{"compound": "NaCa3N", "space_group": "R3m", "method": "DFT-r2SCAN", "volume [Å³ per atom]": 30}
{"compound": "RhTe2", "space_group": "Pnnm", "method": "r2SCAN+rVV10", "volume [Å³ per atom]": 24, "experimental value": "RhTe2 (Pa-3): volume = 22.27 Å³/atom (diffraction)"}
{"compound": "Nb3N5", "space_group": "Cmcm", "method": "the Wannier-Mott model (on r2SCAN's masses and permittivity)", "radius of the exciton by the Wannier-Mott model [Å]": 25.6, "binding energy of the exciton by the Wannier-Mott model [eV]": 0.025}
{"compound": "spinel MgGa2O4", "method": "DFT-HSE06", "volume [Å³ per atom]": 10}
{"compound": "LiY2AgO4", "space_group": "C2", "method": "DFT-r2SCAN", "net moment [μB per atom]": 0.0}
{"compound": "NaZn4AsTe3", "space_group": "P6_3mc", "method": "DD-r2SCANH with spin-orbit coupling", "excess of the least direct gap over the band gap by DD-r2SCANH [eV]": 0.00}
{"compound": "LiGaPo2", "space_group": "Pna2_1", "method": "r2SCAN+rVV10", "volume [Å³ per atom]": 32}
{"compound": "CuNBr", "space_group": "P-3m1", "method": "r2SCAN+D4", "energy of formation [eV per atom]": -0.2}
{"compound": "cubic Laves phase CaAl2", "method": "DFT-PBEsol", "logarithmic mean energy of the phonons that couple [meV]": 24.0, "product of λ and the phonons' mean square energy [meV²]": 220}
{"compound": "K2Li2TiSe4", "space_group": "P2/c", "method": "DFT-HSE06", "computed least direct gap [eV]": 3.24}
{"compound": "RhGa3", "space_group": "P42/mnm", "method": "DFT-r2SCAN", "spin polarisation of the current, negative for the minority spin [%]": 0.0, "lowest plasma frequency of any direction [eV]": 1.54, "highest plasma frequency of any direction [eV]": 2.26, "resistivity times mean free path [10⁻¹⁶ Ω m²]": 59.6, "resistivity times mean free path, along the best axis [10⁻¹⁶ Ω m²]": 39.4, "resistivity times mean free path, along the worst axis [10⁻¹⁶ Ω m²]": 80.2}
{"compound": "HgTiO3", "space_group": "C2/m", "method": "r2SCAN+D4", "static permittivity": 20}